Computed values

formula, functional, calculated band gap [eV], experiment
niobium trisulphide-I, rev-vdW-DF2, 0.16, band gap 1.0 eV (photoconduction edge)